[HSE06] calcium lutetium oxide (CaLu2O4) in Pnma, no. 62: calculated minimum direct energy gap = 5.32 eV
[HSE06] thallium bismuth fluoride (TlBiF8) in Cmmm, no. 65: calculated minimum direct energy gap = 3.81 eV
[HSE06] BaHf(BO3)2 in R-3, no. 148: calculated minimum direct energy gap = 6.59 eV
[r²SCAN] intermetallic ThUNi2Sn2 in P-4m2, no. 115: calculated minimum direct energy gap = 0.41 eV
[HSE06] cadmium zinc chloride (Cd2ZnCl6) in P-31m, no. 162: calculated minimum direct energy gap = 3.62 eV
[HSE06] Er2Se2S in Immm, no. 71 (remark: 4f levels left out): calculated minimum direct energy gap = 2.23 eV
[HSE06] Nd2Ta2O7Cl2 in C2/m, no. 12 (remark: 4f levels left out): calculated minimum direct energy gap = 4.81 eV
[HSE06] indium aluminum oxide (InAlO3) in P6_3/mmc, no. 194: calculated minimum direct energy gap = 4.44 eV
[HSE06] Tl2CO3 in C2/m: calculated minimum direct energy gap = 4.02 eV
[r²SCAN] CuPS3 in P4_2/mnm, no. 136: calculated minimum direct energy gap = 1.11 eV
[HSE06] thortveitite-type Cd2As2O7 in C2/m, no. 12: calculated minimum direct energy gap = 4.19 eV
[HSE06] β-GaO(OH): calculated minimum direct energy gap = 5.21 eV [experiment: GaO(OH) (Pnma): band gap 4.9 eV (nanostructure, UV-vis absorption)]